Calculated properties

ZnBaO2 [C2/c] by r2SCAN → cell volume per atom 18.4 Å^3/atom [measured: ZnBaO2 (P3121): volume 17.00 Å³/atom (diffraction)]
MoVRbO6 [P1], spin-unpolarized by r2SCAN → cell volume per atom 15.1 Å^3/atom
AgLi2P [C2/c] by r2SCAN+rVV10 → cell volume per atom 17.7 Å^3/atom
Ga3SrSi [I4mm] by PBE → cell volume per atom 21.4 Å^3/atom
ThLuAsS [R3m] by r2SCAN → cell volume per atom 23.2 Å^3/atom
Tl4BaV2O8 [R-3m] by r2SCAN+rVV10 → cell volume per atom 18.1 Å^3/atom
CuNaCO3 [P21/m] by r2SCAN+rVV10 → cell volume per atom 11.1 Å^3/atom
PbAgCs2Cl5 [Ima2] by r2SCAN → cell volume per atom 36.0 Å^3/atom
CuBO2 [I-42d] by r2SCAN → cell volume per atom 8.0 Å^3/atom
Cs2NaAlSb2 [Ibam] by r2SCAN+rVV10 → cell volume per atom 36.4 Å^3/atom
chalcopyrite BeCN2 by r2SCAN+rVV10 → cell volume per atom 6.1 Å^3/atom
Al3CrO4(OH)4 [R3m] by r2SCAN+rVV10 → cell volume per atom 8.0 Å^3/atom
YMg2SbO6 [R3] by r2SCAN → cell volume per atom 11.7 Å^3/atom
Ga2S3 [R3m] by r2SCAN+rVV10 → cell volume per atom 20.0 Å^3/atom [measured: Ga2S3 (Cc): volume 21.34 Å³/atom (294 K, diffraction)]
SeS2 [P-3m1] by r2SCAN+D4 → cell volume per atom 21.3 Å^3/atom
Cr2ZnHgO8 [C2/m] by r2SCAN → cell volume per atom 13.4 Å^3/atom